When BAl$_7$N$_8$ (No. 8) is calculated with DFT (PBEsol), the formation energy per atom is -1.39 eV per atom.

We ran DFT (PBE) on Co$_3$NiHf$_4$ (No. 229) and found that its formation energy per atom is -0.38 eV per atom.

We ran GW (G0W0@PBE) on Zn$_4$SSe$_2$Te (No. 156) (+2.4% biaxial strain in the (0001) plane, other dimensions held) and found that its calculated bandgap is 1.13 eV.

We ran DFT (PBEsol) on rock-salt CaTe (Fm-3m) and found that its average volume per atom is 31.3 Å³/atom. Experimentally, CaTe (Fm-3m) has a volume of 31.93 Å³/atom (diffraction).